GGA-PBEsol gives trigonal ordered W<sub>0.5</sub>Mo<sub>0.5</sub>N (P3m1, No. 156) a volume of 11.5 Å³/atom. vdW-DF-cx gives monoclinic NiPS<sub>3</sub> (C2/m, No. 12) a largest spin moment on one atom of 1.005 μB. When it is measured, the ordered moment is 1.05 μB (monoclinic layered honeycomb, for Ni, quoted from earlier experiment).